RhPtAl$_2$ [P4/mmm, #123], biaxial ε$_∥$ = -2.25%, (001) plane
functional: DFT (PBEsol)
lattice parameter a: 3.020 Å
lattice parameter c: 6.008 Å
volumetric mass density: 10.66 g cm⁻³
mean nearest-neighbor separation: 2.599 Å
shortest Pt–neighbor distance in the first coordination shell: 2.636 Å
first-shell Pt bond distance (max.): 3.020 Å

clinopyroxene CaCoSi$_2$O$_6$, without spin polarization
functional: r2SCAN meta-GGA
lattice parameter a: 9.731 Å
b-axis length: 8.871 Å
lattice parameter c: 5.217 Å
volumetric mass density: 3.869 g cm⁻³
mean nearest-neighbor separation: 1.726 Å
observed: CaCoSi2O6 (C2/c): a = 9.806, b = 8.952, c = 5.245 Å (powder X-ray diffraction, on the paper's own axes)